When substitutional vanadium on the Ta site in trigonal tantalum disilicide (TaSi2) [P3_112] (1 of 9 replaced) is calculated with DFT-PBEsol, the density of states within about 0.4 eV of the Fermi level is 0.323 states/eV per atom.
When Pb substituting for Sn (site 2 of 2) in SnGeO4 [Pmmm] (1 in 6) is calculated with r2SCAN+SOC, the theoretical widest gap near the Fermi level is 1.224 eV and the theoretical gap between filled and empty levels is 1.224 eV.
When monoclinic ordered In0.5Ga0.5S [Cm] is calculated with r2SCAN+D3(BJ) (remark: doubtful: it relaxed to a cell whose proportions differ from the given one's by over 8%), the theoretical band gap is 1.92 eV.
We ran OFR2 on substitutional Ag on the Si site (AgSi) in A15 trichromium silicide (1 of 8 replaced) and found that its density of states within about 0.4 eV of the Fermi level is 0.682 states/eV per atom.
When the (010) surface of Ba2SiO4 [P21/m] (8.5 Å film) is calculated with DFT-HSE06, the ionization energy is 6.22 eV.
We ran mBEEF on hexagonal intermetallic Mg2Cu3Ga [P6_3/mmc] (remark: doubtful: it includes the strain energy of another functional's geometry) and found that its energy of formation is -0.31 eV/atom.
When the (1 0 0) facet of tetragonal intermetallic Y2Pd2In [P4/mbm] (7.7-Å-thick slab) is calculated with DFT-HSE06, the density of states within about 0.2 eV of the Fermi level is 0.505 states/eV per atom.
When substitutional Co on the Rh site (CoRh) (5-fold site) in hexagonal HfRh6Si4 (hafnium rhodium silicide) [P-6m2] (1 of 18 replaced) is calculated with DFT-PBEsol, the substitution energy is 0.62 eV.
We ran r2SCAN+D3(BJ)-ATM on the neutral Be vacancy (VBe) in tetragonal RbBe4As3 (rubidium beryllium arsenide) [P4/mmm] (cell size N_atoms = 32) (remark: doubtful) and found that its theoretical widest gap near the Fermi level is 0.672 eV.
We ran DFT (LDA) on substitutional Pd on the Pt site (PdPt) in hexagonal intermetallic TaMoRu3Pt3 [P-6m2] (1 of 9 replaced) and found that its density of states within about 0.4 eV of the Fermi level is 0.645 states/eV per atom.
When Ba4Bi2S [I4/mmm] is calculated with DFT-r2SCAN, the volume is 45.1 Å³/atom.
We ran DFT-r2SCAN on the (0 0 1) facet of orthorhombic intermetallic NbPtAu [Cmcm] (9.2-Å-thick slab) and found that its work function is 4.83 eV.
We ran MVS on rhombohedral intermetallic AuSn2Bi [R3m] and found that its density of states within about 0.2 eV of the Fermi level is 0.513 states/eV per atom and its mean Fermi velocity is 9.079 10⁵ m/s.
When Hg substituting for Cd in wurtzite-stannite Cu2CdGeS4 [Pmn21] (1 in 4) is calculated with vdW-DF3-opt1 (remark: doubtful: it includes the strain energy of another functional's geometry), the substitution energy is 0.95 eV.
We ran HISS on tetragonal intermetallic FeCo2Pt [I-4m2] and found that its net moment is 1.86 μB/atom.
We ran LC-ωPBE on substitutional Cu on the Zn site (CuZn) (site 3 of 3) in monoclinic ordered Mg0.25Zn0.75O [Cc] (1 of 12 replaced) and found that its theoretical gap between filled and empty levels is 8.045 eV, its net spin moment of the cell is 1 μB and its largest spin moment on one atom is 0.778 μB.
We ran DFT-r2SCAN on Sc3RuCo2Sn3 [P-62m] and found that its density of states within about 0.2 eV of the Fermi level is 0.693 states/eV per atom and its spin polarisation near the Fermi level is -26.58 %.
When monoclinic RbKAuSb (rubidium potassium gold antimonide) [P2_1/m] is calculated with MS-PBEl, the theoretical widest gap near the Fermi level is 1.144 eV and the theoretical gap between filled and empty levels is 1.144 eV.
We ran DFT (LDA) on the (10-11) surface of CaZn2P2 [P-3m1] (12.3 Å film) and found that its ionization energy is 4.99 eV. As measured, CaZn2P2 (P-3m1) has an ionisation energy of 5 eV (powder, photoelectron yield spectroscopy).
When monoclinic Mg3WO6 (magnesium tungsten oxide) [P2_1/c] is calculated with LAK (remark: doubtful: it includes the strain energy of another functional's geometry), the energy of formation is -2.78 eV/atom.
We ran DFT-HSE06 on a sheet of VMn3Te8 [R-3m] (2 layers) and found that its work function is 5.20 eV.
When CuPd5AuSn [Amm2] is calculated with BLYP (remark: doubtful: it includes the strain energy of another functional's geometry), the energy of mixing from Cu6AuSn and Pd6AuSn in the P-6m2 structure is -52.35 meV/atom.
When a free-standing 2D crystal of monoclinic MoTa2S5Se [Cm] (1 monolayer) is calculated with DFT (LDA), the density of states within about 0.2 eV of the Fermi level is 0.622 states/eV per atom.
When hexagonal VMo2CrN4 (vanadium molybdenum chromium nitride) [P-6m2] is calculated with DFT-r2SCAN, the lattice constant a is 2.766 Å and the lattice constant c is 10.96 Å.
We ran evGW0@r2SCAN on a neutral P vacancy (site 2 of 4) in GaAl5P6 [R3] (48-atom cell) and found that its theoretical widest gap near the Fermi level is 1.349 eV and its theoretical gap between filled and empty levels is 0.743 eV.
We ran DFT-PBEsol on the (1 0 0) facet of orthorhombic intermetallic Co4Ni3 [Immm] (6.1-Å-thick slab) and found that its theoretical band gap is 0.00 eV.
We ran DFT-PBEsol on a neutral Ti vacancy in TiCo2Pt [P4/mmm] (32-atom cell, from the pure elements) (remark: doubtful: the cells may be in different spin or electronic states, so their differences needn't come from the stated change) and found that its defect formation energy is 4.61 eV.
We ran HISS on the (0 0 1) facet of monoclinic Hf2V2C3 (hafnium vanadium carbide) [C2/m] (5.0-Å-thick slab) and found that its density of states within about 0.2 eV of the Fermi level is 0.445 states/eV per atom.
When In substituting for Al in CrAlF6 [P-31c] (1 in 6) is calculated with PBEsol+DMFT, the largest lasting moment of a d shell in the paramagnet is 2.946 μB and the largest instantaneous moment of a d shell is 3.027 μB.
When the (1 0 0) facet of tetragonal LaCoSb2 (lanthanum cobalt antimonide) [P4/nmm] (10.9-Å-thick slab) is calculated with DFT-r2SCAN, the density of states within about 0.2 eV of the Fermi level is 0.566 states/eV per atom, the spin polarisation near the Fermi level is -31.02 % and the largest spin moment on one atom is 1.514 μB.
We ran HSE06+D3(BJ) on the neutral I vacancy (VI) in hexagonal YHBrI [P-6m2] (cell size N_atoms = 32) and found that its theoretical widest gap near the Fermi level is 2.171 eV, its theoretical gap between filled and empty levels is 1.189 eV, its net spin moment of the cell is 1 μB and its largest spin moment on one atom is 0.142 μB.
We ran DFT-HSE06 on Ti substituting for Zr (15-fold site) in Zr5Ge3 [P63/mcm] (1 in 20) and found that its substitution energy is 0.72 eV.